Computed values

| compound | symmetry | case | expt. | theory | result |
|---|---|---|---|---|---|
| X2-Lu2SiO5 | C2/c | - | bulk modulus 113 GPa (polycrystal, 295 K, impulse excitation) | r2SCAN meta-GGA | B0 110 GPa |
| (0001) Sr2Pd3In surface | R-3m, no. 166 | - | - | r2SCAN meta-GGA | vacuum work function 2.6 eV |
| BaSb2O6 | P-31m | - | - | an optimally tuned hybrid (PBE-based) | tuned percentage of short-range HF exchange 26.0 %; Wannier function spread (tuning orbital) 0.94 Å² |
| LiHgPO4 | Pnma, no. 62 | - | - | r2SCANh, of the electrons alone, at long wavelengths | Δn 0.094; refraction index 1.795 |
| Cu2CdGeTe3S | Cm, no. 8 | - | - | r2SCAN+rVV10 | shear modulus μ 24 GPa; tensile modulus 63 GPa |
| LiCrPO4 | P21/m, no. 11 | - | - | r2SCAN, with a whole hole | full-core-hole (FCH) O 1s photoabsorption cross section at the lowest-energy peak 1.653 Mb; photon energy of the first O K-edge NEXAFS peak (FCH) 537.07 eV; position of the first maximum in the first derivative of the full-core-hole O K-edge XAS spectrum 533.0 eV; energy of the strongest O K-edge peak (full core hole) 537.1 eV |
| NiSnF6 | R-3 | - | - | r2SCAN+U | shear modulus μ 32 GPa; tensile modulus 70 GPa |
| ZrTi2Bi | P42/mmc | - | - | r2SCAN+rVV10 | E_f -0.2 eV per atom |
| ordered In1.75Ga0.25O3 | C2/c, no. 15 | - | - | HSE06 hybrid DFT | calculated direct gap Eg^dir 2.72 eV; theoretical density 7.01 g/cm^3; signed distance to the hull of all other phases (positive above) 22 meV per atom |
| (6 0 -1) Dy2BC surface | C2/m, no. 12 | - | - | r2SCAN meta-GGA | vacuum work function 3.0 eV |
| K2Sb3Te6 | C2/m, no. 12 | - | - | r2SCAN+rVV10 | E_f -0.4 eV per atom |
| Zn2SnSe4 | I-42m | - | - | a fit to the RPA's screening (on r2SCAN's bands) | screening parameter μ 1.20 Å⁻¹ |
| ordered MgTe0.25Se0.75 | R3m, no. 160 | temperature: 300, mass of: Mg, mass: 65.4 | - | Boltzmann equation in r2SCAN+rVV10, with Mg's mass set to 65.4 | κl,avg (300 K, BTE, r2SCAN, mass of one element modified) 8.88 W m⁻¹ K⁻¹; largest eigenvalue of κ_lat (r2SCAN, phonon BTE, T = 300 K, one element's mass altered) 10.00 W m⁻¹ K⁻¹; r2SCAN BTE phonon thermal conductivity κph in the direction of poorest heat conduction at 300 K, with one element assigned a different mass 6.65 W m⁻¹ K⁻¹; lattice thermal conductivity anisotropy κ_max/κ_min at 300 K with one element's mass changed (BTE, r2SCAN) 1.50; direction-averaged κL at 300 K without isotope scattering (r2SCAN phonon BTE, modified atomic mass for one element) 9.29 W m⁻¹ K⁻¹; r²SCAN BTE mode-averaged phonon linewidth normalized by frequency at 300 K with mass substitution on one element 0.90 % |
| Nd3ZnO | Cmcm, no. 63 | - | - | r2SCAN meta-GGA | V/N 24 A^3/atom |
| magnesium chromate | Cmcm, no. 63 | - | - | AMSET (on r2SCAN's bands) | μe in the photodiode 4.8 cm²/(V s); hole mobility in the photodiode 7.4 cm²/(V s) |
| ZrTa2N | P4/nmm | - | - | r2SCAN meta-GGA | B0 216 GPa |